- Hf2Ni9Be8 (space group R-3m, no. 166): r²SCAN density 7.97 g/cm³, energy above competing phases 124 meV/atom, cohesive energy 4.81 eV/atom, states at Fermi level 0.45 per eV per atom
- Rb2Mn3SnAs4 (space group Cm, no. 8), transition: Néel: r2SCAN+rVV10 fit to orders, mean field mean-field Néel temperature by the fit to orders 1222 K
- scheelite-type SrZnF4: HSEsol energy of formation -3.3 eV per atom
- MnPdP (space group P-62m, no. 189): r²SCAN energy of formation -0.5 eV per atom
- CeRu2B2 (space group Fddd): PBE net moment 0.0 μB per atom
- CaHgI3 (space group P-31m): r2SCAN+rVV10 density 5.18 g/cm³, energy above competing phases 107 meV/atom, cohesive energy 2.58 eV/atom
- HfZr2TaAl3 (space group P-6m2, no. 187): r²SCAN net moment 0.0 μB per atom
- BaB2O4 (space group R3c): HSE06 with spin-orbit coupling calculated band gap 6.6 eV [measured: optical gap 6.43 eV]
- CuMgGaO4 (space group Imma, no. 74): r²SCAN net moment 0.0 μB per atom
- lutetium orthotantalate (LuTaO4) (space group P21212, no. 18): HSE06 volume 13 Å³ per atom [measured: LuTaO4 (P2/c): volume 11.92 Å³/atom (diffraction)]
- Fe2TiO4 (space group Imma): r2SCAN+rVV10 energy of formation -2.2 eV per atom [measured: Fe2TiO4 (ulvöspinel, Fd-3m): formation enthalpy -1493.8 kJ/mol (298.15 K)]
- KFe3O6 (space group C2/m, no. 12): r2SCAN+U (remark: the magnetic order is undecided) net moment 0.0 μB per atom
- TlLu2AsSe2 (space group P-3m1): rev-vdW-DF2 density 8.40 g/cm³, energy above competing phases 5 meV/atom
- FeV2S4 (space group C2/m, no. 12): r²SCAN volume 17 Å³ per atom
- NaBeSb (space group P213): r²SCAN energy of formation -0.1 eV per atom
- Rb3FeO4 (space group Fmm2, no. 42): r2SCAN+U energy of formation -1.5 eV per atom
- BaSi6ON8 (space group Pnnm), gap: G0W0, wavelength: 589, thickness: 500: an independent-particle absorption spectrum (r2SCAN, shifted to G0W0's gap) calculated height of the onset of absorption above the band gap 0.63 eV, refractive index at 589 nm 1.92, birefringence at 589 nm 0.018
- Ba2LaTaO6 (space group C2/m): r²SCAN density 7.08 g/cm³, energy above competing phases -33 meV/atom
- NaCa2Ta3O10 (space group I-4m2, no. 119): r2SCANh calculated band gap 3.5 eV
- Tl2HfS3 (space group P21/m, no. 11): r²SCAN density 7.29 g/cm³, energy above competing phases -12 meV/atom, cohesive energy 4.41 eV/atom
- La2CoMnO6 (space group P21/c): r²SCAN calculated least direct gap 0.93 eV
- NiFeF6 (space group P-1, no. 2): r2SCAN+U density 4.08 g/cm³, energy above competing phases 24 meV/atom
- Tl2MoCl6 (space group I4/mmm, no. 139): r2SCAN+rVV10 net moment 0.0 μB per atom
- Mn4Fe11Ga5 (space group P4/m, no. 83): r²SCAN energy of formation -0.1 eV per atom